{"formula": "orthorhombic Sc4As3S", "sg": "Cmmm", "xc": "HISS", "density of states N(E) averaged over approximately EF ± 0.4 eV [states/eV per atom]": 0.200}
{"formula": "tetragonal In2Rh", "sg": "I4/mcm", "xc": "PBEsol", "density of states N(E) averaged over approximately EF ± 0.4 eV [states/eV per atom]": 0.504, "Voigt–Reuss–Hill shear modulus [GPa]": 42.25, "E_Hill [GPa]": 110.1, "elastic constant C11 [GPa]": 137.4, "elastic constant C12 [GPa]": 96.95, "elastic constant C13 [GPa]": 54.04}
{"formula": "cubic ZnN", "sg": "F-43m", "xc": "LDA (VWN)", "density of states N(E) averaged over approximately EF ± 0.4 eV [states/eV per atom]": 0.716}
{"formula": "tetragonal Al4CuIr", "sg": "P4/mcc", "xc": "HSE06", "density of states N(E) averaged over approximately EF ± 0.4 eV [states/eV per atom]": 0.321}
{"formula": "monoclinic Sc2AsSe", "sg": "C2/m", "xc": "SG4", "density of states N(E) averaged over approximately EF ± 0.4 eV [states/eV per atom]": 0.396}
{"formula": "MnV2O4", "sg": "Fd-3m", "case": "on the lattice of ZnV2O4", "xc": "PBEsol", "density of states N(E) averaged over approximately EF ± 0.4 eV [states/eV per atom]": 0.816, "spin polarization P close to the Fermi level [%]": 56.37, "highest spin moment of any atom [Bohr magnetons]": 3.871, "experimental value": "MnV2O4 (Fd-3m): ordered moment 4.2 μB (for Mn, roughly, at 5 K, by neutron diffraction, on a powder)"}
{"formula": "rhombohedral Al3Nb", "sg": "R-3m", "xc": "PBEsol", "density of states N(E) averaged over approximately EF ± 0.4 eV [states/eV per atom]": 0.548, "Voigt–Reuss–Hill shear modulus [GPa]": 73.02, "E_Hill [GPa]": 184.6, "highest zone-center phonon frequency of the computed cell [cm⁻¹]": 347.1, "Poisson's ratio νH in the Hill approximation": 0.264, "polycrystalline P-wave velocity [km s⁻¹]": 7.014}
{"formula": "orthorhombic Si3Ge2C", "sg": "Imm2", "xc": "HSE06", "density of states N(E) averaged over approximately EF ± 0.4 eV [states/eV per atom]": 0.040, "ΔH_mix relative to Si5C (Imm2) and Ge5C (Imm2) [meV atom⁻¹]": -40.80}